TiMo₃Te₈ (space group P6̄m2, no. 187) by rev-vdW-DF2 => volume 25.7 Å³/atom
GaAl4PAs4 (space group R3m), +2% biaxial strain in the (0001) plane by PBE (remark: without LO-TO splitting) => top optical phonon 418 cm-1
Hf₄Zr₂NbN₇ (space group C2/m, no. 12), under uniaxial strain of +3% in the [001] direction by LDA => density of states within about 0.4 eV of the Fermi level 0.337 states/eV per atom
CdPb3O4, sheet by PBEsol (remark: doubtful) => electron affinity 2.43 eV
LiH₂N (space group P4₂/ncm, no. 138) by optB88-vdW => energy of formation -0.64 eV/atom; vs experiment: LiH2N (I-4): formation enthalpy = -179.6 kJ/mol
LiPtGa₂ (space group Fm3̄m, no. 225) by PBE => volume 14.8 Å³/atom; vs experiment: volume = 13.87 Å³/atom (diffraction)
MnCoPtNi (space group Pmmm) by revPBE => density of states within about 0.2 eV of the Fermi level 1.081 states/eV per atom, spin polarisation near the Fermi level 31.72 %, largest spin moment on one atom 2.914 μB
In2GaAlP4 (space group P-4m2), +1% biaxial strain in the (001) plane, other dimensions held by PET-OMat-S (machine-learned potential) => energy relative to the unstrained cell 2.218 meV/atom, mean in-plane stress, positive in tension 1.475 GPa
CdZn₅SeTe₅ (space group P3m1, no. 156), (112̄0) biaxial strain, ε = +1.6% by PBEsol => volume 28.5 Å³/atom
bcc V by r2SCAN+rVV10 => density of states within about 0.2 eV of the Fermi level 1.644 states/eV per atom, mean Fermi velocity 4.166 10⁵ m/s, Drude plasma energy (mean over directions) 8.238 eV, resistivity times mean free path, ρλ (mean over directions) 3.529 10⁻¹⁶ Ω m²; vs experiment: plasma energy = 4.9 eV (295 K, Drude fit)
wurtzite InN (space group P63mc), -2.25% biaxial strain in the (0001) plane by LAK => volume 15.7 Å³/atom; vs experiment: unstrained InN (P63mc): volume = 15.39 Å³/atom (diffraction)
Sr2CrReO6 (space group Fm-3m) by SevenNet-0 (machine-learned potential) => volume 12.5 Å³/atom